Computed values

MoNi2Ru2Si6Ta in No. 8
functional: r2SCAN meta-GGA
near-Fermi-level density of states (DOS, window half-width ≈ 0.4 eV): 0.384 states/eV per atom

Nb3AlN2 in P63/mmc, -1% biaxial strain in the (0001) plane
functional: r2SCAN meta-GGA
a-axis lattice constant: 3.056 Å
c-axis length: 19.27 Å
volumetric mass density: 7.112 g/cc
mean nearest-neighbour (NN) spacing: 2.288 Å
shortest bond length from Nb to its first coordination sphere: 2.168 Å
maximum first-shell Nb–neighbour separation r_max: 2.187 Å

Pu2Rh2In in P4/mbm, +2.4% uniaxial strain along [100]
functional: r2SCAN meta-GGA
net spin moment: 1.96 μB per atom

tetragonal platinum monosulfide, +1.5% biaxial strain in the (001) plane
functional: r2SCAN meta-GGA
remark: doubtful
reciprocal of the direction-averaged inverse hole effective mass: 0.481 m₀

Pt2NiTi3 in R3m
functional: PET-OMat-S (machine-learned potential)
V/N: 18.0 Å³/atom

ScPtAuCu in Pmmm, +2.25% biaxial strain in the (001) plane
functional: MS1
V/N: 15.9 Å³/atom

antifluorite dipotassium oxide in No. 225
functional: DFT (PBEsol)
V/N: 21.2 Å³/atom
experimental value: volume = 22.22 Å³/atom (diffraction)

BiCeCu2O2Se2 in No. 99
functional: DFT (PBEsol)
formation enthalpy: -1.29 eV per atom

CH7Ga3O in P-1
functional: rVV10
maximum first-shell Ga–neighbour separation r_max: 1.757 Å

Mn7CuO8 in P4/mmm, on the lattice of Mg7CuO8
functional: DFT (PBEsol)
bulk modulus B: 158 GPa

Al4MoNi5 in No. 123
functional: DFT (PBEsol)
V/N: 11.9 Å³/atom

KLiTe2Zn in No. 119
functional: DFT (PBEsol)
formation enthalpy: -0.82 eV per atom